| Compound | Space group | System | Functional | Remark | Result | observed |
|---|---|---|---|---|---|---|
| CsKMnH6 | F-43m | - | GGA-PBE | - | energy of formation -0.10 eV per atom | - |
| WC-type MoP | - | - | vdW-DF-cx | without LO-TO splitting | top optical phonon 411 cm⁻¹ | highest zone-centre phonon = 409 cm⁻¹ (single crystal, Raman at room temperature) |
| TiRu2Al | P4/mmm | - | GGA-PBEsol | - | lowest optical phonon at the zone centre (negative if imaginary) 158.3 cm⁻¹ | - |
| Au3AsS3 | R3c | - | LDA | - | volume 19.4 Å³ per atom | - |
| GeSc2Te4 | - | sheet, +2.4% uniaxial strain along a shortest lattice vector, other dimensions held | HSE | - | calculated band gap 1.38 eV | - |
| TiCuAl2 | Cmmm | cell parameters taken from TiTaAl2 | GGA-PBE | - | net moment 0.00 μB per atom | - |
| Bi2Te | P4/nmm | - | PET-OMAD-S (machine-learned potential) | doubtful: it includes the strain energy of another functional's geometry | energy of formation 0.06 eV per atom | - |
| Al4AsP3 | P-43m | - | PET-OMAD-S (machine-learned potential) | - | volume 21.0 Å³ per atom | - |